rock salt scandium antimonide, under biaxial strain of -1% in the (110) plane by DFT-PBEsol (remark: without LO-TO splitting) -> highest zone-center phonon 235 cm⁻¹
tetragonal GeSi$_{5}$ in I-4m2 by DFT-PBEsol (remark: without LO-TO splitting) -> highest zone-center phonon 495 cm⁻¹
cubic barium fluoride, under uniaxial strain of -1.2% in the [001] direction by DFT-PBEsol (remark: without LO-TO splitting) -> highest zone-center phonon 248 cm⁻¹; vs measured: unstrained BaF2 (fluorite, Fm-3m): highest zone-centre phonon 240.9 cm⁻¹ (single crystal, 300 K, Raman spectroscopy)
rhombohedral zinc germanium nitride in R-3m by PET-OMAD-S (machine-learned potential) (remark: without LO-TO splitting) -> highest zone-center phonon 618 cm⁻¹; vs measured: ZnGeN2 (Pna21): highest zone-centre phonon 785.9 cm⁻¹ (single crystal, polarized micro-Raman)
tetragonal Al$_{3}$PAs$_{2}$ in I-4m2 by DFT (LDA) (remark: without LO-TO splitting) -> highest zone-center phonon 430 cm⁻¹
tetragonal HfTiCN in P4/mmm by DFT (LDA) (remark: without LO-TO splitting) -> highest zone-center phonon 666 cm⁻¹
normal spinel magnesium aluminum oxide, under uniaxial strain of -2% in the [001] direction by DFT-PBEsol (remark: without LO-TO splitting) -> highest zone-center phonon 751 cm⁻¹; vs measured: unstrained MgAl2O4 (cubic spinel, Fd-3m): highest zone-centre phonon 768 cm⁻¹ (single crystal, confocal Raman)
tetragonal TiSi$_{2}$C$_{3}$ in I-4m2, under biaxial strain of -1% in the (001) plane by DFT-PBEsol (remark: without LO-TO splitting) -> highest zone-center phonon 837 cm⁻¹
rhombohedral Zr$_{2}$Li$_{5}$ in R-3m by DFT-r2SCAN (remark: without LO-TO splitting) -> highest zone-center phonon 402 cm⁻¹
hexagonal Nb$_{2}$TiN$_{3}$ in P-6m2 by DFT-r2SCAN (remark: without LO-TO splitting) -> highest zone-center phonon 621 cm⁻¹
hexagonal Li3Sb in P63/mmc by PET-OMAD-S (machine-learned potential) (remark: without LO-TO splitting) -> highest zone-center phonon 424 cm⁻¹
tetragonal B$_{2}$NP in P-4m2 by PET-MAD-S 1.6+D3(BJ) (machine-learned potential) (remark: without LO-TO splitting) -> highest zone-center phonon 1006 cm⁻¹
tetragonal LiKTe in P4/nmm by DFT-PBEsol (remark: without LO-TO splitting) -> highest zone-center phonon 336 cm⁻¹
cubic W$_{3}$Nb in Pm-3m by DFT-PBE (remark: without LO-TO splitting) -> highest zone-center phonon 221 cm⁻¹
trigonal ZrHfCN in P3m1 by DFT-r2SCAN (remark: without LO-TO splitting) -> highest zone-center phonon 697 cm⁻¹
orthorhombic Cu$_{2}$MoTi in Pmmm by PET-OMat-S (machine-learned potential) (remark: without LO-TO splitting) -> highest zone-center phonon 257 cm⁻¹
orthorhombic Sn$_{2}$CuAg in Pmm2 by DFT-PBEsol (remark: without LO-TO splitting) -> highest zone-center phonon 203 cm⁻¹
antifluorite sodium telluride by PET-OMAD-S (machine-learned potential) (remark: without LO-TO splitting) -> highest zone-center phonon 153 cm⁻¹
LaIr2 in Fd-3m by PET-OMAD-S (machine-learned potential) (remark: without LO-TO splitting) -> highest zone-center phonon 183 cm⁻¹
Ru2Ge3 in I4/mmm by DFT-r2SCAN (remark: without LO-TO splitting) -> highest zone-center phonon 250 cm⁻¹
trigonal GaB$_{2}$P$_{3}$ in P3m1 by DFT-PBEsol (remark: without LO-TO splitting) -> highest zone-center phonon 751 cm⁻¹
tetragonal AlCoRhHf in P4mm by DFT-PBEsol (remark: without LO-TO splitting) -> highest zone-center phonon 353 cm⁻¹
tetragonal AlIn$_{2}$PSb$_{2}$ in I-4m2 by DFT-PBEsol (remark: without LO-TO splitting) -> highest zone-center phonon 326 cm⁻¹
β′-ZnCu by DFT-PBEsol (remark: without LO-TO splitting) -> highest zone-center phonon 210 cm⁻¹